Calculated properties

SnSi2Ge3 in I-4m2, uniaxial strain ∥ [001]: +2% by DFT (r2SCAN) => calculated smallest direct gap 0.487 eV
CuAu-ordered GaAlN2, +1.12% [100]/[001] shear strain by hybrid DFT (HSE06) => calculated smallest direct gap 4.208 eV, energy relative to the unstrained cell 0.760 meV/atom, shear stress 1.984 GPa
zincblende AlN, +3.38% [110]/[001] shear strain by hybrid DFT (HSE06) => calculated smallest direct gap 5.404 eV [lab value: AlN (F-43m): smallest direct gap = 5.93 eV (film, spectroscopic ellipsometry)]
AgCaScF6 in P3 by DD-RSH-CAM => calculated smallest direct gap 8.847 eV